[GGA-PBE] tetragonal ordered Ga0.75Al0.25 [I4/mmm, tetragonal]: cell parameter a = 4.200 Å, lattice parameter c = 8.295 Å, theoretical density = 5.360 g cm⁻³, mean nearest-neighbour (NN) spacing = 2.951 Å, minimum distance from Al to its nearest neighbors = 2.951 Å, longest Al bond length in the first coordination shell = 2.970 Å
[GGA-PBE] monoclinic ordered Hf0.5Ti0.5O2 [Pc, monoclinic], under biaxial strain of +0.5% in the (001) plane: cell parameter a = 5.001 Å, lattice parameter b = 5.009 Å, lattice parameter c = 5.345 Å, theoretical density = 7.255 g cm⁻³, mean nearest-neighbour (NN) spacing = 1.928 Å, minimum distance from O to its nearest neighbors = 1.847 Å [experiment: unstrained Hf0.5Ti0.5O2 (Pbcn): density 7.21 g/cm³]
[GGA-PBE] InSb, at a pressure of 8 GPa: cell parameter a = 6.313 Å, theoretical density = 6.245 g cm⁻³, mean nearest-neighbour (NN) spacing = 2.734 Å, minimum distance from In to its nearest neighbors = 2.734 Å, longest In bond length in the first coordination shell = 2.734 Å, volume change = -14.06 % [experiment: InSb (cubic, F-43m) at ambient pressure: density 5.78 g/cm³; InSb (zincblende, F-43m) at ambient pressure: a = 6.46 Å (single crystal, 300 K)]
[r²SCAN] tetragonal TiZrBa2O6 [P4/mmm, tetragonal], uniaxial strain ε = -0.8% along [110]: cell parameter a = 4.108 Å, lattice parameter c = 8.185 Å, theoretical density = 6.129 g cm⁻³, mean nearest-neighbour (NN) spacing = 2.179 Å, minimum distance from O to its nearest neighbors = 1.949 Å, longest O bond length in the first coordination shell = 2.144 Å
[GGA-PBEsol] cubic Zn2Na [Fd-3m, cubic], at a pressure of 2.5 GPa: cell parameter a = 7.425 Å, theoretical density = 4.990 g cm⁻³, mean nearest-neighbour (NN) spacing = 2.776 Å, average Zn-site bond length (6 nearest neighbors) = 2.625 Å
[GGA-PBEsol] tetragonal Cu3Co3FeNb [P-4m2, tetragonal], uniaxial strain ε = -3.6% along [001]: cell parameter a = 3.630 Å, lattice parameter c = 6.944 Å, theoretical density = 9.367 g cm⁻³, mean nearest-neighbour (NN) spacing = 2.482 Å, minimum distance from Nb to its nearest neighbors = 2.555 Å, longest Nb bond length in the first coordination shell = 2.573 Å
[r²SCAN] monoclinic AlGa3N2P2 [Cm, monoclinic], uniaxial strain ε = -2.4% along [010]: cell parameter a = 13.04 Å, lattice parameter b = 3.420 Å, lattice parameter c = 6.117 Å, theoretical density = 4.486 g cm⁻³, mean nearest-neighbour (NN) spacing = 2.053 Å, minimum distance from P to its nearest neighbors = 2.238 Å
[GGA-PBEsol] SrCaCd4Bi4 [P2/m], -3% biaxial strain in the (001) plane: cell parameter a = 7.486 Å, lattice parameter b = 4.661 Å, lattice parameter c = 8.494 Å, theoretical density = 7.918 g cm⁻³, mean nearest-neighbour (NN) spacing = 3.000 Å, minimum distance from Bi to its nearest neighbors = 2.919 Å
[r2SCAN+D3(BJ)] orthorhombic AlB7P8 [Pmm2, orthorhombic], at a pressure of 1 GPa: cell parameter a = 3.264 Å, lattice parameter b = 14.08 Å, lattice parameter c = 5.743 Å, theoretical density = 2.204 g cm⁻³, mean nearest-neighbour (NN) spacing = 1.876 Å, minimum distance from B to its nearest neighbors = 1.728 Å
[rev-vdW-DF2] hexagonal ordered Ta0.5Nb0.5Te2 [P-6m2, hexagonal], under biaxial strain of +1% in the (0001) plane: cell parameter a = 3.699 Å, lattice parameter c = 13.82 Å, theoretical density = 7.952 g cm⁻³, mean nearest-neighbour (NN) spacing = 2.811 Å, minimum distance from Ta to its nearest neighbors = 2.810 Å, longest Ta bond length in the first coordination shell = 2.810 Å
[GGA-PBEsol] rhombohedral Pb3Ge2Te5 [R-3m, rhombohedral], under biaxial strain of +2% in the (10-10) plane: cell parameter a = 4.352 Å, lattice parameter c = 55.53 Å, theoretical density = 7.552 g cm⁻³, mean nearest-neighbour (NN) spacing = 3.081 Å, minimum distance from Pb to its nearest neighbors = 3.212 Å, longest Pb bond length in the first coordination shell = 3.243 Å
[GGA-PBE] rhombohedral GaIn6As7 [R3m, rhombohedral]: cell parameter a = 4.335 Å, lattice parameter c = 74.33 Å, theoretical density = 5.283 g cm⁻³, mean nearest-neighbour (NN) spacing = 2.637 Å
[DFT-LDA] monoclinic ordered NbAs0.25P0.75 [Cm, monoclinic], under biaxial strain of +1% in the (001) plane: cell parameter a = 11.90 Å, lattice parameter b = 3.350 Å, lattice parameter c = 6.642 Å, theoretical density = 7.057 g cm⁻³, mean nearest-neighbour (NN) spacing = 2.526 Å, minimum distance from P to its nearest neighbors = 2.517 Å
[PBE+U] monoclinic ScSb2CoO6 [C2/c, monoclinic]: cell parameter a = 9.873 Å, lattice parameter b = 5.830 Å, lattice parameter c = 9.836 Å, cell angle beta (conventional cell) = 108.6 degrees
[GGA-PBEsol] Mg2Pb [Fm-3m]: cell parameter a = 6.831 Å, theoretical density = 5.330 g cm⁻³, mean nearest-neighbour (NN) spacing = 2.958 Å [experiment: a = 6.836 Å (antifluorite, 298 K), density 5.1 g/cm³ (antifluorite)]
[GGA-PBEsol] ZrSi2-type HfGe2: cell parameter a = 3.784 Å, lattice parameter b = 14.73 Å, lattice parameter c = 3.760 Å, theoretical density = 10.26 g cm⁻³, mean nearest-neighbour (NN) spacing = 2.672 Å, minimum distance from Ge to its nearest neighbors = 2.609 Å [experiment: a = 3.815, b = 15.004, c = 3.78 Å (diffraction, on the paper's own axes)]
[GGA-PBEsol] Mn3CuAs2 [P4mm], +1.2% uniaxial strain along [110]: cell parameter a = 3.676 Å, lattice parameter c = 5.931 Å, theoretical density = 7.838 g cm⁻³, mean nearest-neighbour (NN) spacing = 2.410 Å, minimum distance from As to its nearest neighbors = 2.398 Å, longest As bond length in the first coordination shell = 2.648 Å
[PBE+U] rhombohedral MnAg8O6 [R-3, rhombohedral]: cell parameter a = 5.495 Å, lattice parameter c = 23.84 Å
[r²SCAN] orthorhombic Al2InAs2Sb [Imm2, orthorhombic], uniaxial strain ε = -1% along [001]: cell parameter a = 4.225 Å, lattice parameter b = 4.254 Å, lattice parameter c = 17.74 Å, theoretical density = 4.587 g cm⁻³, mean nearest-neighbour (NN) spacing = 2.542 Å, minimum distance from In to its nearest neighbors = 2.635 Å
[GGA-PBE] trigonal ordered In0.5Ga0.5N [P3m1, trigonal], uniaxial strain ε = +1% along [11-20]: cell parameter a = 3.398 Å, lattice parameter c = 16.66 Å, theoretical density = 6.315 g cm⁻³, mean nearest-neighbour (NN) spacing = 2.029 Å, minimum distance from Ga to its nearest neighbors = 1.948 Å, longest Ga bond length in the first coordination shell = 2.060 Å
[GGA-PBE] M'-TaYO4 [P2/c, monoclinic], uniaxial strain ε = +0.5% along [010]: cell parameter a = 5.143 Å, lattice parameter b = 5.567 Å, lattice parameter c = 5.329 Å, theoretical density = 7.312 g cm⁻³, mean nearest-neighbour (NN) spacing = 1.991 Å, minimum distance from O to its nearest neighbors = 1.887 Å [experiment: TaYO4 (M' monoclinic, P2/c): density 7.55 g/cm³ (lightly doped phosphor); TaYO4 (P2/c): a = 5.11, c = 5.292 Å (XRD, on the paper's own axes)]
[GGA-PBE] Pr4V7Sn2Ge4 [C2/m]: cell parameter a = 16.45 Å, lattice parameter b = 4.380 Å, lattice parameter c = 11.64 Å, cell angle beta (conventional cell) = 121.2 degrees
[GGA-PBEsol] trigonal AlIn2AsSb2 [P3m1, trigonal], under biaxial strain of +0.8% in the (0001) plane: cell parameter a = 4.449 Å, lattice parameter c = 10.82 Å, theoretical density = 5.148 g cm⁻³, mean nearest-neighbour (NN) spacing = 2.691 Å, minimum distance from As to its nearest neighbors = 2.641 Å, longest As bond length in the first coordination shell = 2.650 Å
[PBE+D3(BJ)] monoclinic HfCl4 [P2/c, monoclinic]: cell parameter a = 6.312 Å, lattice parameter b = 7.376 Å, lattice parameter c = 6.186 Å, theoretical density = 3.899 g cm⁻³, mean nearest-neighbour (NN) spacing = 2.385 Å, cell angle beta (conventional cell) = 108.7 degrees [experiment: a = 6.327, b = 7.377, c = 6.2 Å (diffraction, on the paper's own axes), density 3.9 g/cm³]